Compound, Space group, System, Functional, Remark, Result, experimental value
CuAl2-type NiZr2, -, -, "r2SCAN, Reuss's bound at 300 K", -, B_0 118 GPa, "bulk modulus = 119 GPa (CuAl2 type (C16), extrapolated to 0 K)"
monoclinic TaCl5, "C2/m, no. 12", -, B3LYP, it relaxed far from the starting structure, formation energy -1.53 eV per atom, "formation enthalpy = -859 kJ/mol (monoclinic, 298 K)"
zincblende BeS, -, -, SCAN, -, cell volume per atom 14.4 Å³/atom, -
tetragonal YB4, "P4/mbm, no. 127", -, LAK, -, cell volume per atom 10.2 Å³/atom, volume = 10.16 Å³/atom (diffraction)
monoclinic Ga2BaSi2O8, "C2/c, no. 15", -, RPBE, -, cell volume per atom 15.8 Å³/atom, volume = 14.71 Å³/atom (diffraction)
cadmoselite (CdSe), -, at the r2SCAN+rVV10 geometry, an optimally tuned hybrid with spin-orbit coupling, -, "calculated smallest direct band-gap energy E_g,dir 1.92 eV", band gap = 1.7 eV (300 K)
orthorhombic CuRb2Cl4, "Cmce, no. 64", -, BEEF-vdW, -, lattice constant a 16.006 Å; unit cell dimension b 7.384 Å; lattice parameter c 7.382 Å, "a = 15.534, b = 7.197, c = 7.187 Å (diffraction, on the paper's own axes)"
cyanospinel K2ZnC4N4, -, -, rVV10, -, formation energy -0.20 eV per atom, "formation enthalpy = -100 kJ/mol, or -0.09422 eV/atom (298 K)"
monoclinic Ca2Mg5Si8O24H2, "C2/m, no. 12", -, r2SCAN+D3, -, ε_inf 2.64, -
CaFeSi2O6, C2/c, -, r2SCAN+D4, in its own antiferromagnetic order, total magnetic moment per atom 0.00 μB/atom, -
beta-K2SO4-type Tl2SeO4, -, -, optB86b-vdW, -, calculated VBM–CBM gap 3.15 eV, -
B2 OsTi, "Pm-3m, no. 221", -, HSE06+D3, -, cell volume per atom 13.9 Å³/atom, volume = 14.47 Å³/atom (diffraction)
orthorhombic CdYCsSe3, "Cmcm, no. 63", at the r2SCAN+rVV10 geometry, an optimally tuned hybrid with spin-orbit coupling, -, "calculated smallest direct band-gap energy E_g,dir 3.77 eV", "optical gap = 2.54 eV (for light along the 11.1 Å axis, at an unstated temperature, by optical absorption, on a single crystal)"
La2O2Te, I4/mmm, -, MS2, -, lattice constant a 4.105 Å; lattice parameter c 13.059 Å, "a = 4.12, c = 13.1 Å (tetragonal)"
chalcopyrite-type ZnGeP2, -, -, OFR2, -, B_0 82 GPa, bulk modulus = 79 GPa (energy-dispersive x-ray diffraction in a diamond anvil cell)
hexagonal Ti5Ge3, "P63/mcm, no. 193", -, "PET-OMat (a learned potential that was trained on PBE), at its own relaxed structure and not DFT's", -, formation energy -0.70 eV per atom, "formation enthalpy = -558 kJ/mol (give or take 0.052, by the third law with an estimated entropy, at 298 K, by Knudsen effusion mass spectrometry)"